{"compound": "NNb", "space_group": "No. 109", "experiment": "NNb (hexagonal epsilon-NNb, P63/mmc): bulk modulus 373.3 GPa (ceramic, 300 K, ultrasonic interferometry)", "method": "SevenNet-0 (machine-learned potential)", "bulk modulus B0 [GPa]": 310}
{"compound": "Al3CuSc4", "space_group": "No. 229", "method": "r2SCAN meta-GGA", "bulk modulus B0 [GPa]": 84}
{"compound": "diamond-cubic Ge", "experiment": "bulk modulus 75 GPa (diamond, single crystal, adiabatic)", "method": "r2SCAN meta-GGA", "bulk modulus B0 [GPa]": 71}
{"compound": "Ru2PtNi2Al5", "space_group": "P4/mmm", "method": "DFT (PBEsol)", "bulk modulus B0 [GPa]": 194}